First-principles data

crystal  symmetry  theory  volume per atom [Å^3/atom]  observed
Cu14ZnAl  Amm2  r2SCAN meta-GGA  12  -
double antiperovskite Na6OSI2  -  r2SCAN meta-GGA  24  -
InSbO3  R-3  r²SCAN+rVV10  17  -
PbHgMnCl6  P-31c  r²SCAN+U+rVV10  26  -
AcZnGeH  P3m1  r2SCAN meta-GGA  19  -
Ca7Bi3N2  Cmmm  r²SCAN+rVV10  25  -
BiAuS2  P1  r²SCAN+rVV10  25  -
HfZr2Rh  Cmcm  r2SCAN meta-GGA  21  -
MnIr3  Pmm2  r2SCAN meta-GGA  14  -
In2CrWO8  Cmmm  r²SCAN+U  12  -
ScNiGe2  R-3m  r2SCAN meta-GGA  16  -
Ca3Mn2O7  Cmcm  r²SCAN+U  11  volume = 11.21 Å³/atom (diffraction)